First-principles data

| compound | symmetry | case | theory | result | expt. |
|---|---|---|---|---|---|
| LiN | Immm | - | r²SCAN | net spin moment 0.00 μB per atom | - |
| KGe2Cl5 | I4/mcm | - | r²SCAN+rVV10 | ρ 2.95 g/cm³; decomposition energy ΔE_d (compound minus competing phases) 8 meV/atom; E_coh 3.27 eV atom⁻¹ | - |
| K3Cr4F12 | R-3 | - | r²SCAN+U | ρ 3.36 g/cm³ | - |
| LiMo2O4 | Imma | - | r²SCAN+U | volume per atom 11.9 Å3/atom | - |
| AgRuO3 | R-3c | - | r²SCAN | maximum atomic magnetic moment μ_max 1.35 μ_B; μ_0M 0.00 T; energy of the lowest non-ferromagnetic order relative to the ferromagnetic state -138 meV per magnetic atom | - |
| FeMoO4 | I4_1md | - | r²SCAN+U | E_form -1.83 eV atom⁻¹ | FeMoO4 (phase not stated): formation enthalpy = -257.5 kcal/mol (298 K) |
| aragonite-type LaBO3 | - | gap: HSE06, wavelength: 589, thickness: 500 | an independent-particle absorption spectrum (r²SCAN, shifted to HSE06's gap) | calculated absorption onset offset E_onset − E_g 0.11 eV; spread of the absorption onset energy E_onset between polarisations 0.18 eV; abs. coeff. (589 nm) 0.00 per μm; theoretical maximum solar cell efficiency for a film 500 nm thick 0.0 %; 589 nm refractive index 1.85; double refraction for 589 nm light 0.074 | refractive index = 1.8 (powder, at 589 nm, least principal value, grain immersion in white light) |
| FeTiCl4 | C2/m | double counting: fixed, kelvin: 600 | PBEsol+DMFT at 600 K with a fixed double counting, paramagnetic | E_g (DMFT, paramagnetic) 1.3 eV; largest long-lived local moment along one axis in paramagnetic DMFT 3.7 μ_B; largest equal-time local moment along one axis in DMFT 3.77 μ_B | - |
| FrBaCl3 | I4/mcm | start: PBE | GW (G0W0 from PBE) | calculated energy gap 7.42 eV | - |
| Li3TaO4 | I-42m | - | HSE | volume per atom 11.4 Å3/atom | Li3TaO4 (C2/c): volume = 9.43 Å³/atom (293 K, diffraction) |
| LiCuVO4 | Imma | - | r²SCAN+U | maximum atomic magnetic moment μ_max 0.67 μ_B; μ_0M 0.00 T; energy of the lowest non-ferromagnetic order relative to the ferromagnetic state -3 meV per magnetic atom | ordered moment = 0.31 μB (orthorhombically distorted inverse spinel, single crystal, for Cu, elastic neutron diffraction), saturation moment per atom = 0.1643 μB (single crystal, in a saturating field, along c, 1.3 K, pulsed-field magnetisation) |
| Sr5Sn2P6 | Pbam | - | DD-r²SCANH with spin-orbit coupling | calculated energy gap 1.19 eV | - |
| MnBr2 | P-3m1 | - | r²SCAN | calculated minimum direct band gap 3.14 eV | MnBr2 (P-3m1): band gap = 5.1 eV (film, 2 layers, 1.7 K, scanning tunnelling spectroscopy) |
| α-Li3BO3 | - | - | r²SCAN+rVV10 | volume per atom 8.5 Å3/atom | volume = 8.74 Å³/atom (diffraction) |
| KCuO2 | Cmcm | - | r²SCAN+rVV10 | volume per atom 16.7 Å3/atom | volume = 17.39 Å³/atom (diffraction) |
| TiO2 | Pnma | - | GGA-PBE | calculated minimum direct band gap 3.17 eV | TiO2 (anatase, I41/amd): smallest direct gap = 3.98 eV (experiment quoted from earlier work) |